Calculated properties

InGa$_{3}$Te$_{4}$ (P3m1, trigonal), arsenic atom occupying a tellurium lattice site (site 2 of 4), substituted fraction x = 1/16 by PBE+D3(BJ) -> lattice constant a 4.143 Å, lattice constant c 16.36 Å, mean distance from the doped site to its 3 nearest neighbours 2.602 Å, change in volume per atom -2.125 %
Be (P6$_{3}$/mmc, hexagonal) by PBE -> lattice constant a 2.265 Å, lattice constant c 3.564 Å, density 1.891 g/cm³, mean distance to the nearest neighbour 2.210 Å, mean distance from Be to its 12 nearest neighbours 2.238 Å [experimental value: a = 2.27, c = 3.59 Å (hcp, 298 K), density = 1850 kg/m³ (at STP)]
TlI (Cmcm, orthorhombic) by r²SCAN+rVV10 -> lattice constant a 4.600 Å, lattice constant b 12.87 Å, lattice constant c 5.203 Å, density 7.142 g/cm³, mean distance to the nearest neighbour 3.330 Å, mean spacing of the layers 6.436 Å [experimental value: a = 4.582, b = 12.92, c = 5.251 Å (diffraction, on the paper's own axes), density = 7098 kg/m³ (288 K)]
Hf2ZrSe4Te2 (C2/m), Sb substituting for Se (next to 2 Hf and 1 Zr), 25% Sb by PBE+D3(BJ) -> lattice constant a 14.27 Å, lattice constant b 3.733 Å, lattice constant c 9.093 Å, mean distance from the doped site to its 3 nearest neighbours 2.912 Å, change in volume per atom -0.883 %
FePd (R-3m) by PBE -> lattice constant a 2.727 Å, lattice constant c 13.04 Å, density 9.627 g/cm³, mean distance to the nearest neighbour 2.684 Å, shortest distance between two atoms 2.684 Å
MgCd$_{2}$S$_{3}$ (Pmn2$_{1}$, orthorhombic) by r2SCAN -> lattice constant a 4.105 Å, lattice constant b 12.33 Å, lattice constant c 5.797 Å, density 3.909 g/cm³, mean distance to the nearest neighbour 2.493 Å, shortest distance between two atoms 2.444 Å
SnSiO$_{4}$ (P2$_{1}$, monoclinic) by PBE -> lattice constant a 5.323 Å, lattice constant b 8.976 Å, lattice constant c 5.400 Å, density 3.118 g/cm³, mean distance to the nearest neighbour 1.684 Å, β of the conventional cell 119.5 °
SnSi (Pmma, orthorhombic) by PBEsol -> lattice constant a 4.243 Å, lattice constant b 4.162 Å, lattice constant c 12.03 Å, density 4.589 g/cm³, mean distance to the nearest neighbour 2.545 Å, shortest distance between two atoms other than H 2.426 Å
MoSiC$_{2}$ (R3m, rhombohedral), gallium atom occupying a silicon lattice site, substituted fraction x = 1/7 by PBE -> lattice constant a 3.148 Å, lattice constant c 16.62 Å, mean distance from the doped site to its 4 nearest neighbours 2.072 Å, change in volume per atom 1.394 %
TiSi, (110) thin film, film thickness ~7 Å by PBE -> lattice constant a 3.603 Å, lattice constant b 5.096 Å, mean distance to the nearest neighbour 2.516 Å, height between the outermost atoms 5.889 Å
Ge3SiO8 (C2), Sb substituting for Ge (site 2 of 2), 1 in 6 by r2SCAN -> lattice constant a 7.253 Å, lattice constant b 6.910 Å, lattice constant c 7.424 Å, mean distance from the doped site to its 4 nearest neighbours 1.976 Å, change in volume per atom 6.605 %
SnGe$_{4}$Se$_{2}$Te$_{3}$ (Cm, monoclinic) by PBEsol -> lattice constant a 7.292 Å, lattice constant b 4.119 Å, lattice constant c 16.96 Å, density 6.247 g/cm³, mean distance to the nearest neighbour 2.755 Å, β of the conventional cell 97.52 °
3C-SiC, indium atom occupying a silicon lattice site, substituted fraction x = 1/16 by PBEsol -> lattice constant a 4.409 Å, mean distance from the doped site to its 4 nearest neighbours 2.137 Å, change in volume per atom 2.899 %
Mo4SSeTe6 (Pm, monoclinic), Fe atom occupying a Mo lattice site (site 1 of 4), substitution level 1/8 by rev-vdW-DF2 -> lattice constant a 5.983 Å, lattice constant b 3.454 Å, lattice constant c 13.65 Å, mean distance from the doped site to its 6 nearest neighbours 2.645 Å, change in volume per atom -0.617 %
HfNbC$_{2}$ (P3m1, trigonal), phosphorus atom occupying a carbon lattice site, substituted fraction x = 1/18 by r2SCAN -> lattice constant a 3.229 Å, lattice constant c 5.350 Å, mean distance from the doped site to its 8 nearest neighbours 2.478 Å, change in volume per atom 2.652 %
Zn3SSeTe (P3m1), Bi substitutional on S (site 2 of 2), substitution level 1/6 by r2SCAN -> lattice constant a 4.099 Å, lattice constant c 19.91 Å, mean distance from the doped site to its 4 nearest neighbours 2.685 Å, change in volume per atom 2.626 %